Computed values

crystal, symmetry, case, lab value, theory, remark, result
fcc LaH3, -, (331) surface plane, -, r2SCAN+rVV10, perhaps lowered by a distortion, surface energy γ 0.93 J/m2
Sc2O2S, P63/mmc, -, volume = 13.43 Å³/atom (diffraction), r2SCAN+rVV10, -, atomic volume 13.4 Å3/atom